Simulation summary

beta-NiAl by EAM (force field) => shear modulus (Hill average) 24.30 GPa, Young's modulus (Hill average) 67.42 GPa, elastic constant C11 104.2 GPa, elastic constant C12 97.28 GPa, elastic constant C44 65.41 GPa [measured: shear modulus = 71.5 GPa (polycrystal, 295 K), Young's modulus = 184 GPa (B2, 298 K), C11 = 204.6 GPa (single crystal), C12 = 143 GPa (B2, single crystal, 298 K), C44 = 116.8 GPa (single crystal)]
GaSb (gallium antimonide) by GGA-PBEsol => shear modulus (Hill average) 30.90 GPa, Young's modulus (Hill average) 77.34 GPa, elastic constant C11 81.16 GPa, elastic constant C12 37.21 GPa, elastic constant C44 38.84 GPa, Poisson's ratio (Hill average) 0.251 [measured: shear modulus = 34.2 GPa (isotropic average of measured elastic constants), Young's modulus = 85 GPa (polycrystal, 298 K), C11 = 88.5 GPa (cubic, 298 K), C12 = 40.33 GPa (298 K, ultrasonic wave velocities), C44 = 43.3 GPa (cubic, 298 K), Poisson's ratio = 0.3 (sphalerite)]